[DSH] BaAuAlF6 [#149], at 1.5 GPa: calculated minimum direct band gap = 6.449 eV
[DFT-PBEsol] Ga4B3P7 [#146], on the lattice of Ga4B3As7: calculated minimum direct band gap = 1.994 eV
[r²SCANh] Sn2GeC [#122]: calculated minimum direct band gap = 0.504 eV
[rev-vdW-DF2] W2TiS5Te [#8]: calculated minimum direct band gap = 0.287 eV
[MS1] N [C2221], at 1 GPa: calculated minimum direct band gap = 8.138 eV [experiment: N2 (Pa-3): optical gap = 8.5 eV (film, 6 K, VUV absorption)]
[HISS] C26H17F2NO4 [P-1], at 6 GPa: calculated minimum direct band gap = 3.732 eV
[r²SCAN+D4] C2HCl5 [#62]: calculated minimum direct band gap = 4.861 eV
[GW (G0W0@HSE06)] ordered Ga0.8Al0.2Sb0.4As0.6 [#44]: calculated minimum direct band gap = 1.345 eV
[rev-vdW-DF2] Tl2O [R-3m], -0.75% uniaxial strain along [11-20]: calculated minimum direct band gap = 0.555 eV
[DFT (LDA)] chalcopyrite CuAlSe2 [I-42d], -0.5% uniaxial strain along [001]: calculated minimum direct band gap = 0.872 eV [experiment: unstrained CuAlSe2 (I-42d): band gap = 2.67 eV (295 K)]
[DFT-HSE06] Sc2Te2Se [#71] (remark: doubtful): calculated minimum direct band gap = 0.990 eV
[DD-RSH-CAM+SOC] SbPbF7 [#2], at 1 GPa: calculated minimum direct band gap = 7.817 eV
[r²SCANh] ordered Cs0.5Rb0.5NaCdO2 [#5]: calculated minimum direct band gap = 2.532 eV
[DFT (LDA)] Hg2Mg4S3Se3 [#156]: calculated minimum direct band gap = 0.758 eV
[r²SCANh] Bi3In3ZrTe8 [R-3m]: calculated minimum direct band gap = 0.779 eV
[DFT-HSE06] CaMg5As4 [#164], +2% biaxial strain in the (0001) plane, other dimensions held: calculated minimum direct band gap = 1.670 eV, mh* (harmonic average over directions) = 0.234 mₑ, strain-induced change in total energy = 7.926 meV per atom, average in-plane stress (tensile positive) = 2.768 GPa
[HSE06+D3] Zn2In2S5 [#160], -2.25% biaxial strain in the (11-20) plane, other dimensions held: calculated minimum direct band gap = 1.314 eV, strain-induced change in total energy = 10.20 meV per atom, average in-plane stress (tensile positive) = -3.500 GPa [experiment: unstrained Zn2In2S5 (IIIa, R3m): band gap = 2.7 eV (300 K, direct, E perpendicular to c, absorption)]
[DFT-HSE06] TiMnCoSn [F-43m]: calculated minimum direct band gap = 1.360 eV, Hill-averaged shear modulus GH = 133.2 GPa, VRH Young's modulus = 327.3 GPa, stiffness matrix element C11 = 368.4 GPa, stiffness matrix element C12 = 117.3 GPa, stiffness matrix element C44 = 138.5 GPa
[DFT-HSE06] SnHf2S2Se4 [#156], on the lattice of SnPt2S2Se4: calculated minimum direct band gap = 1.817 eV
[QSGW] ilmenite-type LiNbO3 [R-3], +1.5% uniaxial strain along [1-100]: calculated minimum direct band gap = 6.938 eV [experiment: unstrained LiNbO3 (R3c): smallest direct gap = 4.12 eV (optical absorption)]
[DFT-r2SCAN] InGa2Sb3 [#44]: calculated minimum direct band gap = 0.148 eV
[DFT-r2SCAN] NaCd2InS4 [#8], on the lattice of AgCd2InS4: calculated minimum direct band gap = 1.766 eV
[DFT-r2SCAN] Al4CO4 [#36], +2.25% shear strain between [010] and [100]: calculated minimum direct band gap = 4.474 eV
[DD-PBE0] ordered Hf0.25Ti1.75N2O [#44], on the lattice of HfZr7N8O4: calculated minimum direct band gap = 1.935 eV
[HLE17] Ca5N2SeS [#8]: calculated minimum direct band gap = 2.319 eV
[DFT-HSE06] ZrSi3C4 [Amm2], on the lattice of TiSi3C4: calculated minimum direct band gap = 2.552 eV
[r²SCAN+D4] ordered Ga0.2Al0.8N [#82], +3% uniaxial strain along [110], other dimensions held: calculated minimum direct band gap = 3.888 eV
[r²SCAN+D3(BJ)] Sn3PtS8 [#164]: calculated minimum direct band gap = 1.801 eV
[DFT-HSE06] LiNbO3-type MgTiO3 [#161]: calculated minimum direct band gap = 5.387 eV, mh* (harmonic average over directions) = 1.912 mₑ [experiment: MgTiO3 (geikielite, R-3): band gap = 3.7 eV]
[r²SCAN0] BeCdHg4Zn2Te8 [#8], at 2 GPa: calculated minimum direct band gap = 1.696 eV
[HSE06+D3] C7H8O2Te [#2], +1.5% uniaxial strain along [010]: calculated minimum direct band gap = 3.036 eV, strain-induced change in total energy = 0.063 meV per atom, uniaxial tensile stress (negative in compression) = 0.326 GPa
[QSGW] Ba2CdSeO6 [#225], on the lattice of Ba2MgSeO6: calculated minimum direct band gap = 3.385 eV, 50th-percentile optical transition energy = 12.40 eV